First-principles data

IrGe (P213, no. 198) by HSE06 -> volume 14 Å³ per atom; vs experiment: IrGe (Pnma): volume 15.37 Å³/atom (diffraction)
Ni4LiCu (P2/m, no. 10) by r²SCAN+rVV10 -> volume 11 Å³ per atom
ordered ScSe0.5S0.5 (R3m, no. 160) by TPSS -> volume 19 Å³ per atom
RuCu8 (I4/mmm) by MACE-MPA-0 (machine-learned potential) -> volume 12 Å³ per atom
beta-TaNO (P21/c, no. 14) by PBEsol -> volume 11 Å³ per atom; vs experiment: volume 10.76 Å³/atom (diffraction)
In3BN2P2 (P-4m2, no. 115) by TM -> volume 17 Å³ per atom
LaBiO2Se (P21/m, no. 11) by r²SCAN+D4 -> volume 21 Å³ per atom
In6NP4As (P3m1), at 0.5 GPa by PET-OMat-S (machine-learned potential) -> volume 25 Å³ per atom
TaTiNb4Si4 (P4/m, no. 83), (001) in-plane biaxial strain of -0.5% by SevenNet-0 (machine-learned potential) -> volume 16 Å³ per atom
NaCaAt3 (P63/mmc, no. 194), at a pressure of 1 GPa by PET-MAD-S 1.6 (machine-learned potential) -> volume 44 Å³ per atom
Heusler FeCo2Ge, ε_[110] = +2.4%, uniaxial by LDA -> volume 11 Å³ per atom
BaAu2AlGe (F222, no. 22) by HSE06 -> volume 23 Å³ per atom
Cu2PdZn4 (I4/mmm, no. 139) by BEEF-vdW -> volume 16 Å³ per atom
Ba2IrAuN (P4/mmm, no. 123) by SevenNet-0 (machine-learned potential) -> volume 28 Å³ per atom
VNi (Cmmm) by HSE06 (remark: doubtful: it relaxed to a cell whose proportions differ from the given one's by over 8%) -> volume 12 Å³ per atom
NbWV4 (F-43m, no. 216) by r2SCAN -> volume 15 Å³ per atom